Crystal  Symmetry  Case  Functional  Remark  Result  experiment
ScNiP  P-62m  -  r²SCAN  -  net moment 0.00 μB/atom  -
CsKLu2O4  P2/m  -  r²SCAN+rVV10  -  net moment 0.00 μB/atom  -
rock-salt YSb  Fm-3m  -  r²SCAN+rVV10  -  net moment 0.00 μB/atom  -
Sr7Pt3  P6_3mc  -  GGA-PBEsol  -  density 5.98 g/cm³; states at Fermi level 0.42 per eV per atom  -
PdBe2  I4/mmm  no spin  r²SCAN  -  energy of formation -0.35 eV/atom  -
carbon dioxide  Cmce  -  r²SCAN+rVV10  -  net moment 0.00 μB/atom  -
MnFe2SiN4  I-42m  -  r²SCAN  -  density 4.81 g/cm³; energy above competing phases 16 meV/atom; cohesive energy 5.12 eV/atom  -
Eu4P2O  I4/mmm  -  r²SCAN+U, with Eu²⁺ and U = 5 eV  -  position of the lowest empty 4f level by r2SCAN+U 8.9 eV; position of the highest filled 4f level by r2SCAN+U -1.1 eV  -
Cu3B4S8  P-4  -  GGA-PBE  -  energy of formation -0.34 eV/atom  -
Na5LiBi3  C2  -  r²SCAN  -  volume 28.0 Å³/atom  -
sulphur difluoride  C2  -  r²SCAN+D4  -  volume 18.2 Å³/atom  -
TbVO3  Pnma  -  HSE  4f moments left out  largest atomic moment 1.50 μB; magnetisation 0.00 T; lead of parallel spins over the best other order -2 meV per magnetic atom  ordered moment 7.6 μB (for Tb, 1.5 K)
Lu2NiBC2  P4/nmm  -  r²SCAN  -  energy of formation -0.51 eV/atom  -
wurtz-stannite Li2CdSnS4  -  -  r²SCAN  -  calculated least direct gap 2.47 eV  band gap 3.26 eV (powder, diffuse reflectance)
Eu2Pd5Cu  P4/mmm  -  r²SCAN  -  largest atomic moment 6.52 μB; magnetisation 0.00 T; size of the spin polarisation at Fermi level 0.0 %; lead of parallel spins over the best other order -17 meV per magnetic atom  -
Ce5Pa  I41/amd  -  r²SCAN  -  calculated band gap 0.00 eV  -